MACE-MPA-0 (machine-learned potential) run on hexagonal NaNbSe2 (P6_3/mmc, #194), -2.4% biaxial strain in the (0001) plane finished: volume = 20.1 Å³ per atom [expt.: unstrained NaNbSe2 (P63/mmc): volume = 20.10 Å³/atom (diffraction)]
DFT (PBEsol) run on tetragonal KMgSb (P4/nmm, #129), -4.5% biaxial strain in the (110) plane, other dimensions held finished: mean electron effective mass = 0.28 electron masses
MACE-MPA-0 (machine-learned potential) run on tetragonal RhO2 (I4_1/amd, #141) finished: energy relative to the rutile structure = 200.2 meV/atom
DFT (PBE) run on tetragonal TlGaTe2 (P4/mmm, #123) (remark: doubtful: it includes the strain energy of another functional's geometry) finished: formation energy = -0.03 eV per atom
DFT (PBEsol) run on rock-salt PbTe (Fm-3m), +1% biaxial strain in the (001) plane, other dimensions held finished: lowest optical phonon at the zone centre (negative if imaginary) = 30.44 cm⁻¹
r2SCAN meta-GGA run on monoclinic Al3B5As8 (Pm, #6) finished: density of states within about 0.4 eV of the Fermi level = 0.191 states/eV per atom
PBE+D3(BJ) run on rhombohedral Sc2Sb2Te3 (R-3m, #166), on the lattice of Sc2Bi2Te3 finished: mean distance to the nearest neighbour = 2.944 Å, mean distance from the Sb site to its 12 nearest neighbours = 3.575 Å
DFT (PBEsol) run on hexagonal Ti2NBr (P-6m2, #187) finished: density of states within about 0.2 eV of the Fermi level = 0.573 states/eV per atom, mean Fermi velocity = 2.975 10⁵ m/s, shear modulus (Hill average) = 99.00 GPa, Young's modulus (Hill average) = 242.6 GPa, elastic constant C11 = 307.7 GPa, elastic constant C12 = 86.07 GPa
DFT (PBEsol) run on monoclinic ordered PdSi0.25Ge0.75 (Pm, #6) finished: formation energy = -0.53 eV per atom
LAK run on orthorhombic ordered Mg0.25Zn0.75S (Pmm2, #25) finished: hole mass (harmonic mean over directions) = 0.518 m_e
TPSS run on Mg4SnS3Te2 (I4mm) (remark: doubtful: it includes the strain energy of another functional's geometry) finished: formation energy = -1.00 eV per atom
r2SCAN meta-GGA run on orthorhombic TiTaO4 (Cmmm, #65) (remark: doubtful: it includes the strain energy of another functional's geometry) finished: energy relative to the Cmc21 structure = -152.2 meV/atom
DFT (PBEsol) run on tetragonal Co2Pd (I4/mcm, #140) finished: density of states within about 0.2 eV of the Fermi level = 1.225 states/eV per atom, spin polarisation near the Fermi level = -77.04 %, largest spin moment on one atom = 1.861 μB
HSE06@PBE run on GaSbSe2Te, two-dimensional structure, +3% biaxial strain in its plane finished: calculated smallest direct gap = 1.133 eV
PET-OMat-S (machine-learned potential) run on orthorhombic Fe3CoB4 (C222, #21) finished: formation energy = -0.36 eV per atom
DFT (PBE) run on trigonal SnSi3C2Ge2 (P3m1, #156) finished: lattice constant a = 3.182 Å, lattice constant c = 14.78 Å, density = 4.771 g/cm³, mean distance to the nearest neighbour = 2.185 Å
DFT (PBE) run on CsCu3S2 (P-3m1), -4.5% uniaxial strain along [1-100] finished: calculated band gap = 1.65 eV
HSE06@PBE run on β-GaS (P6_3/mmc, #194), started as P63/mmc finished: calculated smallest direct gap = 2.558 eV [expt.: smallest direct gap = 2.79 eV (powder, diffuse reflectance)]
DFT (PBE) run on trigonal AlBN2 (P3m1, #156), -1.2% uniaxial strain along [0001] (remark: without LO-TO splitting) finished: highest zone-center phonon frequency = 1042 cm⁻¹
GFN1-xTB (tight binding) run on Pd (Fm-3m), +0.5% uniaxial strain along [111] finished: volume = 15.9 Å³ per atom [expt.: unstrained Pd (Fm-3m): volume = 14.71 Å³/atom (diffraction)]
PBE0@PBE run on monoclinic GeSi2N4 (P2_1/m, #11), +1% biaxial strain in the (100) plane finished: calculated band gap = 5.51 eV
DFT (PBEsol) run on orthorhombic MgSi (Cmcm, #63) finished: calculated band gap = 0.00 eV
DFT (PBEsol) run on ScInN2 (I41/amd) finished: lattice constant a = 4.584 Å, lattice constant c = 9.079 Å, density = 6.538 g/cm³, mean distance to the nearest neighbour = 2.231 Å
PET-MAD-S 1.6 (machine-learned potential) run on orthorhombic YSc4GaN6 (Cmmm, #65), +0.8% biaxial strain in the (010) plane finished: volume = 11.8 Å³ per atom
PET-OMAD-S (machine-learned potential) run on HfTa2NbC4 (Pmm2) finished: bulk modulus = 280 GPa
r2SCAN meta-GGA run on monoclinic ordered GeS0.5Se1.5 (C2, #5), -2.4% biaxial strain in the (001) plane finished: calculated band gap = 2.03 eV
DFT (PBEsol) run on Ga2PAs (R3m), on the lattice of In2PAs finished: mean distance to the nearest neighbour = 2.562 Å, mean distance from the Ga site to its 4 nearest neighbours = 2.592 Å
HSE06@PBE run on tetragonal ordered Hf0.5Zr0.5O2 (P-4m2, #115) finished: calculated band gap = 6.26 eV
PET-OMat-S (machine-learned potential) run on tetragonal La2RuScO6 (P4/mmm, #123) finished: lowest optical phonon at the zone centre (negative if imaginary) = -131.6 cm⁻¹
DFT (PBEsol) run on trigonal Zn3SeTe2 (P-3m1, #164) finished: volume = 21.1 Å³ per atom
DFT (PBEsol) run on orthorhombic GaAlO3 (Pmn2_1, #31) finished: formation energy = -2.40 eV per atom
DFT (PBEsol) run on orthorhombic FeTe2 finished: volume = 20.4 Å³ per atom [expt.: volume = 21.44 Å³/atom (diffraction)]